barium iron oxide (Ba2FeO3) (Pnma) by r²SCAN+U -> volume 17.5 Å³ per atom
SrCu2SiSe4 (Ama2) by GGA-PBE -> volume 23.9 Å³ per atom
RbInMo2O8 (P-3m1) by r²SCAN -> volume 18.8 Å³ per atom [experiment: volume = 18.62 Å³/atom (diffraction)]
cesium lithium gallium fluoride (Cs2LiGaF6) (P-3m1) by r²SCAN -> volume 17.0 Å³ per atom [experiment: volume = 17.20 Å³/atom (diffraction)]